Computed values

- ordered Ga0.25Al0.75P0.5As0.5 (Pmm2, No. 25), at 1.5 GPa: TASK calculated band gap 2.33 eV
- InTaO4 (Cmmm, No. 65), with the lattice vectors of GaTaO4: MACE-MPA-0 (machine-learned potential) (remark: without LO-TO splitting) maximum zone-center phonon frequency (no LO-TO splitting) 912 cm^-1; vs experiment: unstrained InTaO4 (P2/c): highest zone-centre phonon 829 cm⁻¹ (powder, Raman scattering)
- Na5BiF8 (C2/m, No. 12): HSE12s+SOC calculated minimum vertical band gap 5.764 eV
- D022 NbNi3, uniaxial strain ∥ [001]: +2%, transverse dimensions constant: DFT (r2SCAN) lowest zone-center optical phonon frequency (negative if imaginary) 168.4 cm^-1
- Al3As2Sb (Imm2, No. 44), (010) in-plane biaxial strain of +4.5%, no out-of-plane cell relaxation: hybrid DFT (HSE06) calculated minimum vertical band gap 1.525 eV
- V2WTi (Fm-3m, No. 225), at 3 GPa: DFT (PBEsol) DOS within ~0.2 eV of EF 1.687 states/eV per atom, mean Fermi velocity ⟨vF⟩ 3.849 10⁵ m/s
- Sc4Zr2Al2ON (I4/mmm, No. 139): DFT (PBEsol) DOS within ~0.2 eV of EF 0.651 states/eV per atom, Hill shear modulus 72.53 GPa, aggregate Young's modulus Y (VRH) 182.5 GPa, elastic constant C11 231.8 GPa, elastic constant C12 63.41 GPa, elastic constant C13 77.86 GPa
- VCr3B8 (P6/mmm, No. 191): hybrid DFT (HSE06) calculated band gap 0.00 eV
- BaSrAuAs (F-43m): DFT (PBEsol) directionally averaged hole effective mass (harmonic mean) 0.221 m_0, Hill shear modulus 24.99 GPa, aggregate Young's modulus Y (VRH) 63.17 GPa, elastic constant C11 88.77 GPa, elastic constant C12 22.49 GPa
- Nb5VN3 (Cm, No. 8): DFT (PBEsol) DOS within ~0.4 eV of EF 0.483 states/eV per atom, Hill shear modulus 135.9 GPa, aggregate Young's modulus Y (VRH) 350.1 GPa, highest Gamma-point phonon wavenumber of the calculated cell 631.8 cm^-1, energy of mixing ΔE_mix (reference states: Nb2N and V2N, both in space group P-31m) 33.45 meV atom⁻¹, Poisson's ratio νH in the Hill approximation 0.288
- FrKBrCl (P2/m, No. 10): DFT (r2SCAN) mass density 3.839 g/cm³, avg. NN distance rNN 3.363 Å, lattice parameter a 8.357 Å, unit-cell edge length b 4.820 Å, length of lattice vector c 8.571 Å, β angle of the conventional unit cell 108.9 °
- PtGe (P4/nmm): mBEEF calculated band gap 0.00 eV; vs experiment: PtGe (Pnma): band gap 0 eV (a metal, no gap)
- NbRhPtZn (I-4m2, No. 119): DFT (PBEsol) volume 14.6 Å³/atom
- ZnPbAs2 (I-42d, No. 122): DFT (r2SCAN) (remark: without LO-TO splitting) maximum zone-center phonon frequency (no LO-TO splitting) 233 cm^-1
- CoAgSn4 (P4/mmm, No. 123): DFT (LDA) DOS within ~0.2 eV of EF 0.528 states/eV per atom
- SrHfCu4Al2 (P-6m2, No. 187): DFT (r2SCAN) DOS within ~0.2 eV of EF 0.462 states/eV per atom
- RbAsTe2 (R3m, No. 160): PET-OMAD-S (machine-learned potential) lowest zone-center optical phonon frequency (negative if imaginary) 49.08 cm^-1
- ordered Ge0.2Si0.8 (I-4m2, No. 119), at 1.5 GPa: BLYP volume 21.5 Å³/atom
- Mn3MoCo4 (I4/mmm, No. 139): PBEsol+DMFT maximum long-time d-shell magnetic moment in the paramagnetic phase 1.476 μ_B, maximum instantaneous local moment of a d shell 2.499 μ_B, mass enhancement m*/m 2.400
- ZrGe2C3 (Imm2), on the lattice of ZrSi2C3: B3LYP calculated band gap 1.90 eV
- wurtzite GaN (P63mc, No. 186), +3% (10-10) biaxial strain: GFN1-xTB (tight binding) lowest zone-center optical phonon frequency (negative if imaginary) 98.64 cm^-1
- Be2Nb (P6/mmm, No. 191): LAK DOS within ~0.2 eV of EF 0.349 states/eV per atom, mean Fermi velocity ⟨vF⟩ 5.157 10⁵ m/s
- La2SbTe (R3m, No. 160): DFT (PBEsol) calculated band gap 0.00 eV
- Nb5Ga (P2/m, No. 10): r2SCAN+D3(BJ) formation energy per atom -0.16 eV atom⁻¹